First-principles data

trigonal Al2B4N5As [No. 156] by PBE+D3(BJ) -> volume 10.6 Å³ per atom
rhombohedral Li5NCl2 [No. 166], pressure: 6 GPa by DFT (PBEsol) -> volume 11.8 Å³ per atom
Y2WO6 [Cmce] by DFT (r2SCAN) -> volume 13.0 Å³ per atom [experimental value: Y2WO6 (P212121): volume = 12.98 Å³/atom (diffraction)]
rhombohedral PtNiSi4 (platinum nickel silicide) [No. 166], pressure: 2.5 GPa by DFT (PBEsol) -> volume 14.4 Å³ per atom
hexagonal InTe (indium telluride) [No. 194], -2.4% (0001) biaxial strain by PET-OMAD-S+D3(BJ) (machine-learned potential) -> volume 31.8 Å³ per atom [experimental value: unstrained InTe (Fm-3m): volume = 29.22 Å³/atom (diffraction)]
rhombohedral ordered PbZr0.5Ti0.5O3 [No. 160], -0.5% (0001) biaxial strain by MACE-MPA-0+D3(BJ) (machine-learned potential) -> volume 13.6 Å³ per atom
hexagonal Ti2CS [No. 194], pressure: 8 GPa by PET-OMAD-S (machine-learned potential) -> volume 11.6 Å³ per atom [experimental value: Ti2CS (P63/mmc) at ambient pressure: volume = 12.49 Å³/atom (diffraction)]
VNiSi [F-43m], +3% biaxial strain in the (111) plane by DFT (PBEsol) -> volume 13.8 Å³ per atom
TiReS4 [P-6m2], at 6 GPa by optB88-vdW -> volume 17.1 Å³ per atom
orthorhombic Mg7S6Se [No. 44] by DFT (r2SCAN) -> volume 23.1 Å³ per atom
monoclinic ordered W0.5Mo0.5O3 [No. 4], -1.5% axial strain in the [010] direction by PET-OMAD-S (machine-learned potential) -> volume 13.6 Å³ per atom
Cd2AlNbS6 [R3] by DFT (PBE) -> volume 21.7 Å³ per atom